compound  symmetry  case  expt.  theory  remark  result
LiIrIn2  Fm-3m  -  a = 6.464 Å (diffraction)  DFT (r2SCAN)  -  cell length a 6.4797 Å
TiO2 in its rutile form  -  (110) film strained 50% of the way to the lattice of MoO2, space group Imma, the ideal rutile cell's axes a ≤ b  -  DFT-PBEsol  not checked against measurements  a-axis length 4.671 Å; b 4.671 Å; lattice parameter c 2.856 Å; volume per formula unit 31.15 Å³; maximum lattice angle deviation from 90° 1.2 °
γ-TiCu  P4/nmm  -  a = 3.12, c = 5.9 Å (γ, B11)  RPBE  -  cell length a 3.1539 Å; lattice parameter c 5.9845 Å
gadolinium-doped AlN, hexagonal BN-like polymorph with planarity enforced, 8.33% cation-site doping  -  lattice-matched in plane to wurtzite (0001), biaxially strained by 0%, one SQS supercell (Al44Gd4N48)  -  DFT (LDA)  not checked against measurements  cell length a 3.151 Å; lattice constant c 4.489 Å
w-GaN with 12.5% Ge and 4.17% compensating vacancies on the cation sublattice  -  0 GPa, Ga40Ge6N48 quasirandom supercell, single configuration  -  r2SCAN+rVV10  not checked against measurements  cell length a 3.173 Å; lattice constant c 5.159 Å
La-doped, O-deficient anatase TiO2 (2 La_Ti + 1 V_O in 12 f.u.)  -  most stable of the configurations tested, unstressed, P1 space group, axes in the ideal anatase setting with a ≤ b  -  r2SCAN+rVV10  not checked against measurements; the anatase cell is partly reconstructed  a-axis length 3.539 Å; b 3.665 Å; lattice parameter c 11.260 Å; volume per formula unit 36.17 Å³; maximum lattice angle deviation from 90° 5.5 °
ScOs2  P6_3/mmc  -  a = 5.179, c = 8.484 Å (C14)  DFT (r2SCAN)  -  cell length a 5.181 Å; lattice parameter c 8.526 Å
wurtzite Al0.67Sc0.33N doped with 16.7% Ga on the cation sites  -  (0001) film, εxx = εyy = +2%, single SQS cell (Al24Sc16Ga8N48)  -  DFT (LDA)  not checked against measurements  cell length a 3.314 Å; lattice constant c 4.835 Å
TaSn2  Fddd  axes a < b < c  a = 5.628, b = 9.801, c = 19.177 Å (diffraction, on the paper's own axes)  DFT (r2SCAN)  -  cell length a 5.675 Å; b 9.815 Å; lattice parameter c 19.265 Å
polar orthorhombic (Pca21) ZrO2 with Y on 6.25% of the cation sites and compensating vacancies on 1.56% of the O sites, with the dopants filling adjacent cation planes in turn, normal to the polar phase's b axis  -  σ = 0, Zr30Y2O63 supercell  -  DFT (LDA)  -  cell length a 5.223 Å; lattice parameter b 5.031 Å; lattice constant c 5.056 Å
layered hexagonal (held flat) Ga0.75Sc0.25N with Gd on 4.17% of the cation sites  -  stress-free, one quasi-random Ga34Sc12Gd2N48 cell  -  DFT (r2SCAN)  not checked against measurements  cell length a 3.448 Å; lattice constant c 4.627 Å
B1 YS  -  -  a = 5.466 Å (NaCl type)  DFT (r2SCAN)  -  cell length a 5.5261 Å
Pca2₁ HfO2 with 12.5% Sc on cation sites, compensated by vacancies on 3.12% of O sites  -  (111) film, εxx = εyy = -2%, single SQS cell (Hf28Sc4O62)  -  DFT (r2SCAN)  not checked against measurements  cell length a 5.171 Å; lattice parameter b 5.013 Å; lattice constant c 5.056 Å
AlN in the NaCl (B1) structure containing 41.7% scandium on the metal sites  -  0 GPa, Al28Sc20N48 quasirandom supercell, single configuration  -  DFT-PBEsol  -  cell length a 4.249 Å
Ca2ZrO4 (Ruddlesden-Popper)  -  stress-free, space group Pbca, the ideal Ruddlesden-Popper cell's axes a ≤ b  -  r2SCAN+rVV10  -  a-axis length 4.050 Å; b 4.050 Å; lattice parameter c 11.768 Å; volume per formula unit 96.50 Å³
rutile TiO2 supercell (8 formula units) containing 2 interstitial H plus 2 Ga substituting for Ti  -  stress-free P1 cell, most stable atomic arrangement found, axes from the ideal rutile unit cell (a ≤ b)  -  r2SCAN+rVV10  not checked against measurements  a-axis length 4.513 Å; b 4.714 Å; lattice parameter c 2.951 Å; volume per formula unit 31.38 Å³; maximum lattice angle deviation from 90° 1.7 °
bcc V  -  -  a = 3.039 Å (bcc)  RPBE  -  cell length a 3.021 Å
ZnO in the NaCl (B1) structure containing 41.7% cadmium on the metal sites  -  0 GPa, Zn28Cd20O48 quasirandom supercell, single configuration  -  DFT (LDA)  not checked against measurements  cell length a 4.418 Å
TiAl3-type HfGa3  -  -  a = 3.878, c = 9.017 Å (polycrystal, powder X-ray diffraction)  RPBE  -  cell length a 3.937 Å; lattice parameter c 9.175 Å
Li5Ni3N3  P-62m  -  -  DFT (r2SCAN)  -  cell length a 6.475 Å; lattice parameter c 3.442 Å
anatase TiO2 with 2 Al for Ti and 1 O vacancy in 8 formula units  -  lowest arrangement found, (101) film at +2% biaxial strain, space group P-1, the ideal anatase cell's axes  -  DFT (LDA)  not checked against measurements; for one orientation of the dopants  a-axis length 3.332 Å; b 3.649 Å; lattice parameter c 10.360 Å; volume per formula unit 30.51 Å³; maximum lattice angle deviation from 90° 13.2 °
polar orthorhombic (Pca21) Hf0.5Zr0.5O2  -  (001) film at 0% biaxial strain, one quasi-random Hf16Zr16O64 cell  -  r2SCAN+rVV10  not checked against measurements  cell length a 5.250 Å; lattice parameter b 5.040 Å; lattice constant c 5.063 Å
wurtzite AlN with Ca on 25% of the cation sites and Ti on 25% of the cation sites  -  stress-free, one quasi-random Al24Ca12Ti12N48 cell  -  hybrid DFT (HSE06)  not checked against measurements  cell length a 3.334 Å; lattice constant c 5.124 Å
rock salt YTe  -  -  a = 6.095 Å (NaCl type)  DFT (r2SCAN)  without dispersion, so weakly bound layers or chains may lie too far apart; the lattice has imaginary phonons at 295 K in one or more functionals  cell length a 6.166 Å